Simulation summary

Crystal  Symmetry  System  lab value  Functional  Remark  Result
orthorhombic CuSn3O4  Pmm2, orthorhombic  -  -  DFT (PBEsol)  -  DOS within ~0.2 eV of EF 0.236 states/eV per atom
2H-BaMnO3  P63/mmc  at 1.5 GPa  BaMnO3 (P63/mmc) at ambient pressure: ordered moment = 1.31 μB (for Mn, 1.7 K, neutron powder diffraction)  DFT (PBEsol)  not the ground state  largest single-site spin moment (m_max) 2.679 μB